Computed values

DFT (r2SCAN) run on CuLuSi (space group P63mc, #186), +2% biaxial strain in the (0001) plane (remark: without LO-TO splitting) finished: highest-frequency Γ mode without LO–TO splitting = 305 cm^-1
hybrid DFT (HSE06) run on Ni3Sn4 (space group C2/m), +3.6% shear strain between [010] and [100] (remark: without LO-TO splitting) finished: highest-frequency Γ mode without LO–TO splitting = 244 cm^-1
DFT-PBEsol run on β-HgS (remark: without LO-TO splitting) finished: highest-frequency Γ mode without LO–TO splitting = 176 cm^-1; vs expt.: HgS (F-43m): highest zone-centre phonon 177 cm⁻¹ (film, optical spectra)
PET-OMat-S (machine-learned potential) run on Co3CuNbTa (space group R3m, #160), +3% biaxial strain in the (0001) plane, other dimensions held (remark: without LO-TO splitting) finished: highest-frequency Γ mode without LO–TO splitting = 345 cm^-1
PET-OMAD-S (machine-learned potential) run on AgSc2AsSe2 (space group I-4m2) (remark: without LO-TO splitting) finished: highest-frequency Γ mode without LO–TO splitting = 275 cm^-1
DFT-PBEsol run on Ge2Hf2NbTa (space group Immm, #71), +4.5% shear strain between [001] and [010] (remark: without LO-TO splitting) finished: highest-frequency Γ mode without LO–TO splitting = 283 cm^-1
DFT (r2SCAN) run on K2NiF4-type Ca2SiO4 (space group I4/mmm), +0.8% uniaxial strain along [110] (remark: without LO-TO splitting) finished: highest-frequency Γ mode without LO–TO splitting = 732 cm^-1
PET-OMat-S (machine-learned potential) run on Ag4Rh (space group I4/m, #87), +1.2% uniaxial strain along [001] (remark: without LO-TO splitting) finished: highest-frequency Γ mode without LO–TO splitting = 164 cm^-1
DFT (r2SCAN) run on Ge3C (space group P-3m1) (remark: without LO-TO splitting) finished: highest-frequency Γ mode without LO–TO splitting = 632 cm^-1
SevenNet-0+D3(BJ) (machine-learned potential) run on SSeSi (space group C2/m, #12), -3% biaxial strain in the (001) plane (remark: without LO-TO splitting) finished: highest-frequency Γ mode without LO–TO splitting = 576 cm^-1
DFT (r2SCAN) run on Ag2CdSeSiTe3 (space group Cm, #8), -1.2% biaxial strain in the (100) plane (remark: without LO-TO splitting) finished: highest-frequency Γ mode without LO–TO splitting = 381 cm^-1
PET-OMAD-S (machine-learned potential) run on InLaSi2 (space group P-3m1, #164), -4.5% biaxial strain in the (11-20) plane, other dimensions held (remark: without LO-TO splitting) finished: highest-frequency Γ mode without LO–TO splitting = 370 cm^-1
AM05 run on InAl3As2Sb2 (space group R3m) (remark: without LO-TO splitting) finished: highest-frequency Γ mode without LO–TO splitting = 353 cm^-1
DFT-PBEsol run on Cu3Au-type Ir3Nb, +1.5% biaxial strain in the (001) plane (remark: without LO-TO splitting) finished: highest-frequency Γ mode without LO–TO splitting = 165 cm^-1
hybrid DFT (HSE06) run on Cd2Hg2S5Zn (space group R3m, #160), +0.75% biaxial strain in the (0001) plane (remark: without LO-TO splitting) finished: highest-frequency Γ mode without LO–TO splitting = 319 cm^-1
DFT-PBEsol run on IrSnTe (space group P21/c, #14) (remark: without LO-TO splitting) finished: highest-frequency Γ mode without LO–TO splitting = 225 cm^-1
hybrid DFT (HSE06) run on cubic perovskite BaNbO3 (remark: without LO-TO splitting) finished: highest-frequency Γ mode without LO–TO splitting = 529 cm^-1
DFT-PBEsol run on PdTaTi2 (space group P4/mmm, #123) (remark: without LO-TO splitting) finished: highest-frequency Γ mode without LO–TO splitting = 270 cm^-1
DFT (r2SCAN) run on ordered Cs0.4Li0.6I (space group C2/m, #12), at 4 GPa (remark: without LO-TO splitting) finished: highest-frequency Γ mode without LO–TO splitting = 372 cm^-1
DFT (r2SCAN) run on MoNb5 (space group Cmmm, #65) (remark: without LO-TO splitting) finished: highest-frequency Γ mode without LO–TO splitting = 234 cm^-1
DFT (r2SCAN) run on Ba2CuZn (space group R3m, #160), at 4.5 GPa (remark: without LO-TO splitting) finished: highest-frequency Γ mode without LO–TO splitting = 159 cm^-1
PBEsol+D3 run on β-C2H2O4 (remark: without LO-TO splitting) finished: highest-frequency Γ mode without LO–TO splitting = 1945 cm^-1
DFT (r2SCAN) run on Hg4MgSe2Te3 (space group Imm2) (remark: without LO-TO splitting) finished: highest-frequency Γ mode without LO–TO splitting = 265 cm^-1
DFT-PBEsol run on CGe2Pb2Zr (space group I-4m2, #119) (remark: without LO-TO splitting) finished: highest-frequency Γ mode without LO–TO splitting = 521 cm^-1
SevenNet-0 (machine-learned potential) run on Cd3Mg2Se3Te2 (space group R3m, #160), -2.4% uniaxial strain along [0001] (remark: without LO-TO splitting) finished: highest-frequency Γ mode without LO–TO splitting = 285 cm^-1
hybrid DFT (HSE06) run on Cd2Mg3S2Te3 (space group R3m, #160), -1% biaxial strain in the (0001) plane (remark: without LO-TO splitting) finished: highest-frequency Γ mode without LO–TO splitting = 315 cm^-1
HSE03 run on BGd2 (space group R-3m, #166) (remark: without LO-TO splitting) finished: highest-frequency Γ mode without LO–TO splitting = 354 cm^-1
PET-OMat-S (machine-learned potential) run on HfScZr3 (space group Cm, #8), +2.4% biaxial strain in the (001) plane (remark: without LO-TO splitting) finished: highest-frequency Γ mode without LO–TO splitting = 176 cm^-1
PET-OMAD-S (machine-learned potential) run on Ag2BaCaP2 (space group P-3m1, #164) (remark: without LO-TO splitting) finished: highest-frequency Γ mode without LO–TO splitting = 249 cm^-1
hybrid DFT (HSE06) run on Na2SnSrTe4 (space group I-42m, #121) (remark: without LO-TO splitting) finished: highest-frequency Γ mode without LO–TO splitting = 190 cm^-1
SevenNet-l3i5 (machine-learned potential) run on VPbO2 (space group R-3m), +2% uniaxial strain along [11-20] (remark: without LO-TO splitting) finished: highest-frequency Γ mode without LO–TO splitting = 478 cm^-1
hybrid DFT (HSE06) run on BrFr2I3Tl2 (space group Pm, #6), -2% uniaxial strain along [001] (remark: without LO-TO splitting) finished: highest-frequency Γ mode without LO–TO splitting = 69 cm^-1